Experimentally, TaO(PO4) (P21/c) has a volume of 14.08 Å³/atom (diffraction). With B3LYP, we obtain for TaO(PO₄) in Cc an atomic volume of 13 Å³ per atom.

With r2SCAN, we obtain for AgAu in P4/nmm an atomic volume of 17 Å³ per atom.

Experimentally, HgWO4 (C2/c) has a volume of 13.47 Å³/atom (295 K, diffraction). Calculations on HgWO4 in C2/c with r²SCAN+rVV10 yield an atomic volume of 13 Å³ per atom.

With HSE06+D3, we obtain for SrHfP₂ in R3̄m an atomic volume of 22 Å³ per atom.

Calculations on Pd2Cu2Zn3Sn in Fmmm with PBEsol yield an atomic volume of 14 Å³ per atom.

With r2SCAN, we obtain for Mg₂Zn₃Si₄As₉ in P1 (non-spin-polarized) an atomic volume of 22 Å³ per atom.

Calculations on Ac₂Te₃Cl in P2₁/c with r²SCAN+D4 yield an atomic volume of 33 Å³ per atom.

Calculations on KBa2Cu3P3 in P-6m2 with r²SCAN+rVV10 yield an atomic volume of 23 Å³ per atom.

With r²SCAN+D4, we obtain for ZnGeClF₃ in Pnma an atomic volume of 17 Å³ per atom.

With PBE, we obtain for CaSiBr in P3̄m1 an atomic volume of 29 Å³ per atom.

Calculations on La₃InI₃ in Pm3̄m with r²SCAN+rVV10 yield an atomic volume of 38 Å³ per atom.

With r2SCAN, we obtain for Pd₃Be₅ in P4/mmm an atomic volume of 10 Å³ per atom.

Calculations on half-Heusler MnCuSb with r2SCAN yield an atomic volume of 19 Å³ per atom.

Experiment gives LuS (Fm-3m) a volume of 18.85 Å³/atom (diffraction). Calculations on rock-salt LuS with r2SCAN yield an atomic volume of 19 Å³ per atom.

Experimentally, P4O10 (R3c) has a volume of 14.48 Å³/atom (diffraction). Calculations on P₄O₁₀ in R3c with r2SCAN yield an atomic volume of 17 Å³ per atom.

With r2SCAN, we obtain for Li₂Pd₂H in P4/mmm an atomic volume of 12 Å³ per atom.